Computed values

Hf3(CN2)F10 (C2/m) by r²SCANh → V/N 17.2 A^3/atom
thallium(I) oxide (R-3m) by r²SCAN+rVV10 → V/N 22.6 A^3/atom [observed: volume = 22.51 Å³/atom (diffraction)]
FeCoBe8AlSi (R3m) by r2SCAN → V/N 8.4 A^3/atom
α-tungsten monoboride (I4_1/amd) by PBEsol → V/N 10.3 A^3/atom [observed: volume = 10.27 Å³/atom (diffraction)]